Calculated properties

DFT-PBE gives a neutral vacancy on the oxygen sublattice (V_O) (next to 2 Ti and 1 Zr) in tetragonal ordered Zr0.5Ti0.5O2 (space group I-4m2, no. 119) (under -1% of biaxial strain in the (001) plane, 30-atom cell) (remark: doubtful: the moment doesn't fit the electron count, so bands are partly filled on this k-mesh) a calculated largest energy gap near the Fermi level of 2.900 eV and a calculated energy gap between occupied and unoccupied states of 0.000 eV. When undoped Zr0.5Ti0.5O2 (alloy, Pbcn) is measured, the band gap is 3.65 eV (diffuse reflectance at room temperature).
DFT-HSE06 predicts that a neutral Na vacancy (next to 1 Br and 5 Cl) in Na6Cl5Br (space group C2/m) (36-atom cell) has a calculated largest energy gap near the Fermi level of 5.989 eV, a calculated energy gap between occupied and unoccupied states of 0.000 eV, a net spin magnetic moment per cell of 1 μ_B and a max. atomic spin moment m_s of 0.307 μ_B.